First-principles data

AlHO2 [Pmn21, #31], at 2.5 GPa; PBE; length of lattice vector a: 2.851 Å; b: 4.229 Å; unit-cell edge length c: 4.738 Å; ρ: 3.487 g/cm³; ⟨dNN⟩: 1.363 Å; distance from oxygen to the closest atom in its first coordination shell: 1.047 Å; vs lab value: AlHO2 (Pmn21): a = 2.832, b = 4.224, c = 4.713 Å (diffraction, on the paper's own axes); AlHO2 (δ, Pmn21) at ambient pressure: density 3.533 g/cm³
O6Se2Sn [P21/c, #14]; r2SCAN (remark: doubtful: it includes the strain energy of another functional's geometry); ΔEf: -1.12 eV per atom
PtCu3 [Pm-3m]; EAM (force field); polycrystalline shear modulus in the Voigt-Reuss-Hill approximation: 51.70 GPa; Young's modulus (Voigt–Reuss–Hill average): 140.3 GPa; elastic stiffness coefficient c11: 196.4 GPa; elastic stiffness coefficient c12: 146.4 GPa; elastic stiffness coefficient c44: 83.79 GPa; Poisson's ratio (Hill): 0.357
θ-aluminum(III) oxide [C2/m, #12], -1% biaxial strain in the (001) plane; PBEsol; largest O–ligand distance in the first coordination shell: 1.984 Å; strain component in the direction normal to (001): 0.587 %
AsInO6Pb2 [P4/mmm, #123]; LDA; ΔEf: -1.45 eV per atom
CdPb3Se4 [C2/m, #12], -1.5% biaxial strain in the (100) plane; r2SCAN; CBM effective mass: 0.22 m_e
molysite (iron trichloride) [R-3, #148]; rVV10 (remark: doubtful); CBM effective mass: 2.96 m_e
Co3Mn2Pd [P3m1, #156]; PBE (remark: doubtful: the cell isn't fully relaxed); ΔEf: 0.12 eV per atom